Simulation summary

hexagonal-diamond germanium (+1.2% shear strain between [11-20] and [0001]) was studied in PBE, where its lowest optical phonon frequency at Γ (imaginary shown as negative) equals 52.09 1/cm.

Within LDA, monoclinic GaAlSc2Mg2O8 (Pm) (+1.6% uniaxial strain along [100]) is found to have a length of lattice vector a of 5.704 Å, a length of lattice vector b of 3.222 Å, a lattice parameter c of 8.416 Å, a ρ_calc of 4.006 g cm⁻³, an average nearest-neighbour interatomic distance of 1.927 Å and a shortest Ga nearest-neighbour distance of 1.889 Å.

trigonal Ga2AlIn3P6 (P31m) (+2% biaxial strain in the (0001) plane, other dimensions held) was studied in PBEsol (remark: doubtful), where its static dielectric constant equals 13.

cubic hafnium oxide (Fm-3m) was studied in LDA (remark: doubtful: it includes the strain energy of another functional's geometry), where its E_f equals -3.8 eV per atom. In the lab, HfO2 (phase not stated) shows a formation enthalpy of -1140 kJ/mol (298 K).

Within PET-OMat-S (machine-learned potential), hexagonal Y2Ca2CAs2 (P-6m2) (+3% shear strain between [0001] and [1-100]) is found to have a strain energy per atom of 1.886 meV atom⁻¹ and a tangential stress of 0.775 GPa.

cubic cesium lithium chromate (F-43m) was studied in PET-MAD-S 1.6 (machine-learned potential), where its mean atomic volume equals 19 Å³ per atom.

Within PBE+D3(BJ), trigonal NbWS2Te2 (P3m1) (on the lattice of WVS2Te2) is found to have an average nearest-neighbour interatomic distance of 2.534 Å and a mean bond length between the Nb site and its 3 nearest neighbours of 2.437 Å.

Within PBEsol, rhombohedral MoW5NbTa (R3m) (+1.6% biaxial strain in the (0001) plane) is found to have a mean atomic volume of 16 Å³ per atom.

cubic Al2Ti (Fm-3m) was studied in r²SCAN, where its mean atomic volume equals 20 Å³ per atom. In the lab, Al2Ti (Cmmm) shows a volume of 16.09 Å³/atom (diffraction).

Co2NiSi6 (P-3m1) (-0.5% biaxial strain in the (0001) plane) was studied in PBEsol, where its mean atomic volume equals 13 Å³ per atom.

fluorite-type cobalt disilicide (Fm-3m) (+2% uniaxial strain along [111], other dimensions held) was studied in PBE, where its average nearest-neighbour interatomic distance equals 2.332 Å, its shortest Co nearest-neighbour distance equals 2.332 Å and its distance from Co to its farthest first-shell neighbor equals 2.347 Å.

cubic CeLi2 (Fd-3m) was studied in PBEsol, where its ρ_calc equals 3.821 g cm⁻³, its average nearest-neighbour interatomic distance equals 3.036 Å, its length of lattice vector a equals 8.120 Å and its mean bond length between the Ce site and its 16 nearest neighbours equals 3.404 Å.

Within PBE, Ti2Al3C4 (P63/mmc) (+1% biaxial strain in the (11-20) plane) is found to have a mean atomic volume of 11 Å³ per atom.

HfWSi4 (F222) was studied in PBEsol, where its DOS(EF) equals 0.279 states/eV per atom.

Within SevenNet-0 (machine-learned potential), tetragonal Zn2ScGe (P4/mmm) is found to have an E_f of -0.5 eV per atom.

Within PBE, hexagonal CoMnY2O6 (P-6m2) (remark: not the ground state) is found to have an electronic density of states near the Fermi level (within about 0.2 eV) of 0.431 states/eV per atom, a spin polarisation of the electronic states near the Fermi level of -68.74 % and a maximum local spin moment of 3.600 μ_B.